First-principles data

hexagonal BN (space group #187), -3% biaxial strain in the (0001) plane, other dimensions held / GW (G0W0 from PBE) / calculated bandgap energy: 6.20 eV; vs expt.: unstrained BN (P-6m2): optical gap 6.04 eV (deep-UV cryogenic micro-photoluminescence of the exciton)
dolomite CaMgC₂O₆, at 6 GPa / HSE06@PBE / calculated bandgap energy: 7.33 eV
cadmium thiogallate (CdGa₂S₄) / DFT-LDA / calculated bandgap energy: 2.10 eV; vs expt.: band gap 3.44 eV (single crystal, photoelectric measurements)
B2 IrAl (space group #221), at 8 GPa / DFT (PBEsol) / calculated bandgap energy: 0.00 eV
La3YN (space group Pm-3m) / r2SCAN meta-GGA / calculated bandgap energy: 0.00 eV
cubic ordered Rb₀.₇₅K₀.₂₅F (space group #221) / DFT (PBEsol) / calculated bandgap energy: 5.64 eV
B2 CoAl (space group #221), +1.5% uniaxial strain along [110] / BLYP / calculated bandgap energy: 0.00 eV; vs expt.: unstrained CoAl (Pm-3m): band gap 0 eV (metallic, no gap)
rock-salt CsH / HSE06@PBE / calculated bandgap energy: 3.12 eV; vs expt.: band gap 4.4 eV (at zero pressure)